First-principles data

A neutral Ga vacancy (site 1 of 2) in Cu4InGa3O8 (space group C2/m) (32-atom cell) was studied in r2SCAN+D4, where its maximum local spin moment equals 0.242 Bohr magnetons.

Nb substituting for Ti in TiSi2O6 (space group C222) (1 in 4) was studied in GGA-PBEsol (remark: doubtful), where its maximum local spin moment equals 0.334 Bohr magnetons.

Within GGA-PBEsol, GdB3O6 (space group C2/c) is found to have a maximum local spin moment of 6.796 Bohr magnetons.

A nitrogen-for-oxygen substitution (site 3 of 8) in SiO2 (space group C2) (6.25% N substitution) was studied in GGA-PBE (remark: doubtful), where its maximum local spin moment equals 0.543 Bohr magnetons.

In substituting for Zn (next to 3 S and 1 Se) in Zn2SSe (space group R3m) (1 in 14) was studied in GGA-PBEsol, where its maximum local spin moment equals 0.228 Bohr magnetons.

A neutral molybdenum-on-selenium antisite defect in MoSeTe (space group P-6m2) (supercell of 24 atoms) was studied in rev-vdW-DF2, where its maximum local spin moment equals 1.395 Bohr magnetons.

Within PBE+D3(BJ), Cu2SeSO8 (space group Amm2) is found to have a maximum local spin moment of 0.657 Bohr magnetons.

Within GGA-PBEsol, a neutral zirconium-on-barium antisite defect in Ba2ZrSnO6 (space group Fm-3m) (supercell of 40 atoms) is found to have a maximum local spin moment of 0.837 Bohr magnetons.

Within PBE+U, VF2 (space group P42/mnm) is found to have a maximum local spin moment of 2.786 Bohr magnetons.

A (10-10)-oriented surface of CrPtTe4 (space group P-3m1) (3.4 Å thick) was studied in GGA-PBEsol, where its maximum local spin moment equals 3.305 Bohr magnetons.

Within r2SCAN+rVV10, GeCrTe3 (space group R-3) is found to have a maximum local spin moment of 3.314 Bohr magnetons. In the lab, GeCrTe3 (R-3) shows an ordered moment of 3 μB (layered van der Waals crystal, ferromagnetic, single crystal, for Cr, 10 K, magnetization).

A carbon-for-nitrogen substitution (site 3 of 8) in ordered Ge0.5Si2.5N4 (space group Pm) (1-in-16 replacement) was studied in PBE+D3(BJ), where its maximum local spin moment equals 0.801 Bohr magnetons.

Within GGA-PBE, neutral carbon in an interstitial position in B1 BaTe (supercell of 32 atoms) (remark: doubtful) is found to have a maximum local spin moment of 0.425 Bohr magnetons.

Within r2SCAN meta-GGA, the (100) surface of TiVO4 (space group P-421m) (9.1 Å film) is found to have a maximum local spin moment of 1.466 Bohr magnetons.

Within r2SCAN meta-GGA, a (001)-oriented surface of stranskiite (CuZn2As2O8) (12.6 Å thick) is found to have a maximum local spin moment of 0.682 Bohr magnetons.

Sb substituting for S (site 4 of 4) in ZrSnS4 (space group P3m1) (1 in 16) was studied in HSE06 hybrid DFT, where its maximum local spin moment equals 0.297 Bohr magnetons.